## AlBN2 [No. 8], (001) biaxial strain, ε = +1%
DFT (PBE) results
atomic volume: 9.0 Å³/atom

## tetragonal ferrous telluride [No. 129]
rev-vdW-DF2 results
atomic volume: 21.1 Å³/atom
observed: FeTe (P63/mmc): volume 17.67 Å³/atom (diffraction)

## Chevrel-phase LiMo6Se8, uniaxial strain ∥ [1-100]: +3%
PET-OMat-S (machine-learned potential) results
atomic volume: 21.2 Å³/atom

## In5Te3S2 [I4/mmm]
DFT (PBEsol) results
atomic volume: 26.6 Å³/atom

## cubic germanium(II) selenide
PET-OMAD-S (machine-learned potential) results
atomic volume: 21.5 Å³/atom
observed: GeSe (Pnma): volume 22.91 Å³/atom (diffraction)

## TiSi5C6 [No. 156], uniaxial strain ∥ [11-20]: +0.5%
PET-OMat-S (machine-learned potential) results
atomic volume: 11.0 Å³/atom

## In2Al2As2SbP [P1], P1 order with 56% unlike pairs
MACE-MPA-0 (machine-learned potential) results
atomic volume: 26.9 Å³/atom

## Ag2PbSnS5 [P3m1]
vdW-DF-cx results
atomic volume: 20.8 Å³/atom

## rock salt indium monophosphide
PET-OMat-S (machine-learned potential) results
atomic volume: 21.2 Å³/atom
observed: InP (F-43m): volume 25.03 Å³/atom (diffraction)

## intermetallic BaMnCu2 [No. 123]
DFT (PBE) results
atomic volume: 20.3 Å³/atom

## cubic BAs [F-43m], -2.4% biaxial strain in the (001) plane
PET-OMat-S (machine-learned potential) results
atomic volume: 13.5 Å³/atom
observed: unstrained BAs (F-43m): volume 13.63 Å³/atom (diffraction)

## Ga3PAs2 [Cm]
DFT (PBE) results
atomic volume: 22.7 Å³/atom

## ε-InSe [P-6m2]
PET-OMAD-S+D3(BJ) (machine-learned potential) results
atomic volume: 27.3 Å³/atom

## intermetallic NiCu5 [No. 12], (001) biaxial strain, ε = +2%
EAM (force field) results
atomic volume: 12.1 Å³/atom

## ordered InTe0.125Se0.125S0.75 [No. 8]
DFT (PBE) results
atomic volume: 27.8 Å³/atom

## wurtzite zinc monosulfide, uniaxial strain ∥ [0001]: +1%
DFT (PBE) results
atomic volume: 20.3 Å³/atom
observed: unstrained ZnS (P63mc): volume 19.81 Å³/atom (diffraction)

## zirconium tantalum silicide (ZrTaSi2) [No. 123]
MACE-MPA-0 (machine-learned potential) results
atomic volume: 17.9 Å³/atom

## ordered Mg0.5Hg0.5S [No. 160]
PBE+D3 results
atomic volume: 24.4 Å³/atom

## Si6C5Ge [No. 8]
DFT (PBE) results
atomic volume: 12.0 Å³/atom

## B2 ruthenium monosilicide
revPBE results
atomic volume: 12.8 Å³/atom

## intermetallic TiCoNi2Al2 [No. 38]
PET-OMat-S (machine-learned potential) results
atomic volume: 12.6 Å³/atom

## AlB2N2Sb [Cm]
DFT (PBEsol) results
atomic volume: 14.9 Å³/atom

## potassium lanthanum zirconium oxide (KLaZr2O6) [No. 121]
MACE-MPA-0 (machine-learned potential) results
atomic volume: 14.3 Å³/atom

## rhombohedral elemental antimony, uniaxial strain ∥ [0001]: +1.5%
DFT (PBE) results
atomic volume: 32.1 Å³/atom
observed: unstrained Sb (R-3m): volume 29.99 Å³/atom (78 K, diffraction)

## zinc blende aluminum monophosphide [No. 216], uniaxial strain ∥ [110]: +1.2%
GFN1-xTB (tight binding) results
atomic volume: 21.6 Å³/atom

## Pt4Ni2Ge3 [Amm2], +0.5% uniaxial strain along [001]
DFT (PBEsol) results
atomic volume: 14.3 Å³/atom

## ordered Sn0.5Ge0.25Si0.25 [No. 115], P = 3 GPa
DFT-LDA results
atomic volume: 25.4 Å³/atom

## ordered Ta0.5Nb0.5C [No. 12], R-3m site ordering
DFT (PBEsol) results
atomic volume: 11.0 Å³/atom

## cadmium mercury selenide (CdHg2Se3) [No. 44]
MACE-MPA-0 (machine-learned potential) results
atomic volume: 30.8 Å³/atom

## zinc telluride [No. 216]
DFT (PBEsol) results
atomic volume: 27.7 Å³/atom
observed: volume 28.22 Å³/atom (diffraction)

## scandium aluminum phosphide (Sc2AlP3) [No. 187], P = 10 GPa
DFT-LDA results
atomic volume: 16.0 Å³/atom

## intermetallic PtCu2Co2 [No. 160]
EAM (force field) results
atomic volume: 12.1 Å³/atom